DFT results

Compound; Symmetry; System; Functional; Remark; Result; observed
monoclinic Cu2GeS3; Cc; -; r2SCANh; -; "calculated minimum direct band gap 1.16 eV; bandgap calculated with spin–orbit coupling (SOC) 1.15 eV; crystal density 4.48 g/cm^3; formation energy with respect to competing phases -8 meV atom⁻¹"; band gap 1.59 eV (exciton photoluminescence), band gap 1.65 eV (powder, 295 K, quantum-efficiency edge), density 4.36 g/cm³
ZnNi7Al16O32; Cm; -; r2SCAN+U; -; incompressibility 209 GPa; -
Au1 In1 Pd4; C2/m; -; r2SCAN+rVV10; -; atomic volume 15.8 Å^3/atom; -
Si11 Y8; Imm2; -; r2SCAN; -; magnetization M 0.00 Bohr magnetons per atom; -
Ag2 S3 Se1 Sn1 Zn1; Cm; (11-2) surface plane; r2SCAN; -; surface energy per unit area 0.45 J/m2; -
O4 Sn3; P21/c; -; HSE06; -; magnetization M 0.00 Bohr magnetons per atom; -
Cd2 O4 Ti1; Fd-3m; (100) surface plane; r2SCAN; -; ionization potential (IP) 6.88 eV; -
In16 S48 Sc15 Zr1; P1; -; r2SCAN+rVV10; -; atomic volume 23.3 Å^3/atom; -
Cs2AuBr5; P4/mmm; -; r2SCAN+rVV10; -; "crystal density 4.85 g/cm^3; formation energy with respect to competing phases 43 meV atom⁻¹; E_coh 2.74 eV/atom; D(EF) 0.31 per eV per atom"; -
BaV6O11; Cmcm; -; r2SCAN+U; -; "crystal density 5.24 g/cm^3; formation energy with respect to competing phases 10 meV atom⁻¹"; -
La2 Mo2 O9; P1; -; r2SCAN+rVV10; -; magnetization M 0.00 Bohr magnetons per atom; -
ordered MgSe0.5S0.5; P-4m2; -; HSE06; -; "bulk modulus K at the HSE06 level 54 GPa; HSE06 shear modulus G 19 GPa; HSE06 Young's modulus 52 GPa"; -
Ir2 Mo1 Ti3; P-3m1; (12-32) surface plane; r2SCAN; -; surface energy per unit area 3.00 J/m2; -
Ba2 S2 Si1 Te2; P21/m; (011) surface plane; HSE06, as a correction to r2SCAN+rVV10; "about 0.7 eV more on a face of like energy; the crystal distorts in a learned potential"; "ionization energy (HSE06) 4.60 eV; EA (HSE06, most stable surface) 2.51 eV"; -
O4 Ru1 Zn1; P2/c; interstitial Cl atom; r2SCAN; with the framework broken; Cl binding energy (one added atom) -3.03 eV; -
Li1 Mn1 O6 Si2; C2/c; -; r2SCAN+U; -; "maximum on-site magnetic moment 3.33 Bohr magnetons; magnetisation μ0M 0.00 T; min(E_non-FM) − EFM -1 meV per magnetic atom"; -
Bi2 Ni1 O12 Pb2 Ti3; P1; -; r2SCAN+U; -; calculated VBM–CBM gap 2.71 eV; -
Al1 Bi1 Cd1 Te1; Pmn21; -; r2SCAN; -; incompressibility 42 GPa; -
Nb4 Ni1 Si1; P4/mcc; -; r2SCAN+rVV10; -; calculated VBM–CBM gap 0.00 eV; band gap 0 eV (a metal, no gap)
Al1 Os1 Zr1; Amm2; -; r2SCAN; -; calculated VBM–CBM gap 0.00 eV; -
In2 O5 Sn1; Cmcm; -; HSE06; -; "calculated minimum direct band gap 3.09 eV; bandgap calculated with spin–orbit coupling (SOC) 2.98 eV; crystal density 6.32 g/cm^3; formation energy with respect to competing phases 42 meV atom⁻¹"; -
Ni2 Sn1 Zn1; Fm-3m; -; r2SCAN; -; "G 41 GPa; Young modulus 113 GPa"; -
O3 Sb2; Fd-3m; (111) surface plane; r2SCAN; -; adsorption energy of atomic hydrogen on a surface anion 1.54 eV; -
Ta2 W1; I4/mmm; (102) surface plane; r2SCAN; -; work function φ 4.43 eV; -
Ga2 Ge1 I8; C2/m; -; r2SCAN+rVV10; -; calculated minimum direct band gap 2.17 eV; -
Ru3 Tc1; P63/mmc; -; r2SCAN; -; magnetization M 0.00 Bohr magnetons per atom; -
Cu1 F6 Ta1; R-3; -; r2SCAN+rVV10; -; atomic volume 13.2 Å^3/atom; -
Al6 Gd2 Pd1 Si4; R-3m; -; r2SCAN; -; energy cost of the most favourable interchange of two atoms of different species 1.33 eV; -
ScNi3As2; C2/m; interstitial Ne; r2SCAN; -; "Ne binding energy (one added atom) -3.65 eV; volume occupied by a single inserted Ne atom 15.4 Å3; total magnetic moment of the cell with one extra Ne atom relative to the pristine cell 0.00 Bohr magnetons"; -
SmTaO4; C2/c; -; r2SCAN; -; "crystal density 8.49 g/cm^3; formation energy with respect to competing phases 5 meV atom⁻¹"; density 8.55 g/cm³ (X-ray diffraction)
Al1 Ce2 Ni4 Si3; P-4m2; -; r2SCAN; -; "crystal density 6.72 g/cm^3; formation energy with respect to competing phases -8 meV atom⁻¹; E_coh 5.19 eV/atom; D(EF) 0.75 per eV per atom"; -
Au2 Cu1 S4 Sb1; I-42m; -; HSE06; -; "crystal density 6.60 g/cm^3; formation energy with respect to competing phases 171 meV atom⁻¹"; -